scandium arsenate in I41/a
functional: DFT (LDA)
volume: 9.9 Å³/atom

CdSc3O (cadmium scandium oxide) in Pm-3m
functional: DFT (r2SCAN)
volume: 17.3 Å³/atom

ZrTaV10 in C2/m
functional: r2SCAN+SOC
volume: 14.5 Å³/atom

intermetallic YPtAuAg in I-4m2, +1% strain applied along the [001] axis
functional: DFT (r2SCAN)
volume: 18.8 Å³/atom

GeSi5 in Cmc21
functional: DFT (LDA)
volume: 21.6 Å³/atom

Pb2CdS3 (lead cadmium sulfide) in Immm, +4.5% equibiaxial strain in (001)
functional: SG4
volume: 24.9 Å³/atom

SrSn2SbAs in C2/m
functional: vdW-DF-cx
volume: 29.7 Å³/atom

Fe3Si in I4/mmm
functional: DFT (r2SCAN)
remark: doubtful
volume: 11.1 Å³/atom
experimental value: Fe3Si (Fm-3m): volume = 11.34 Å³/atom (diffraction)

Nb8Ag in I4/mmm
functional: vdW-DF2
volume: 19.3 Å³/atom

nickel germanate in Fd-3m, +1% equibiaxial strain in (001)
functional: r2SCAN+rVV10
volume: 9.9 Å³/atom

ordered Zr0.5Ti1.5N in Imma, at 8 gigapascals
functional: DFT (PBEsol)
volume: 12.5 Å³/atom

intermetallic PtAu in P4/nmm, m/n superlattice, m = 4, n = 4
functional: PET-MAD-S 1.6 (machine-learned potential)
volume: 16.6 Å³/atom

La2Rh4FeNiB2 in I4/mmm
functional: DFT (PBEsol)
volume: 14.5 Å³/atom

ordered Sb0.5As1.5Ga0.5Al0.5 in C2221
functional: DFT (PBEsol)
volume: 24.5 Å³/atom

Au4SnSb in P4mm
functional: HISS
volume: 20.6 Å³/atom

B2 RuZr
functional: hybrid DFT (HSE06)
volume: 17.1 Å³/atom
experimental value: volume = 17.16 Å³/atom (diffraction)

ordered Ba0.5Sr0.5Ru2GeAs0.5P0.5 in Amm2
functional: hybrid DFT (HSE06)
volume: 19.7 Å³/atom

intermetallic Pt2AuZn3 in P4/mmm, at 3 gigapascals
functional: DFT (LDA)
volume: 13.9 Å³/atom

Al3NPAs in Imm2
functional: DFT (PBEsol)
volume: 17.0 Å³/atom

Ba4Pt2ZnCuSb4 in Imm2
functional: PET-OMat-S (machine-learned potential)
volume: 30.7 Å³/atom

intermetallic BaPd2Pt2Ag in Imm2
functional: SevenNet-0 (machine-learned potential)
volume: 19.9 Å³/atom

Y2Pt6B (yttrium platinum boride) in Fm-3m
functional: DFT (r2SCAN)
volume: 16.3 Å³/atom

ordered Ba0.5Sr0.5Cd2ZnAg in Amm2
functional: optB86b-vdW
volume: 24.6 Å³/atom

PdNO2F6 in Cmmm, at 1.5 gigapascals
functional: HSE06+D3(BJ)
volume: 12.4 Å³/atom

ordered Sn0.875Ge0.125AsSe in P2
functional: DFT (LDA)
volume: 26.7 Å³/atom

PbSn2ZnS4 (lead tin zinc sulfide) in Cm, +1.5% equibiaxial strain in (100)
functional: DFT (PBEsol)
volume: 24.3 Å³/atom

NaCaAt3 in P63/mmc, at 3 gigapascals
functional: PET-MAD-S 1.6 (machine-learned potential)
volume: 40.0 Å³/atom

ordered Sc0.5Al0.5YN2 in R-3m
functional: PET-MAD-S 1.6 (machine-learned potential)
volume: 12.2 Å³/atom

silicon carbide in P42/mnm, +1.6% equibiaxial strain in (001)
functional: SCAN
volume: 11.0 Å³/atom
experimental value: unstrained SiC (R3m): volume = 10.33 Å³/atom (diffraction)

intermetallic MgAu2Al in P4/mmm
functional: DFT (LDA)
volume: 16.1 Å³/atom

In3PAsSb in Cm
functional: r2SCAN+SOC
volume: 29.7 Å³/atom

RbMgAuTe2 (rubidium magnesium gold telluride) in Cmme
functional: DFT (r2SCAN)
volume: 34.6 Å³/atom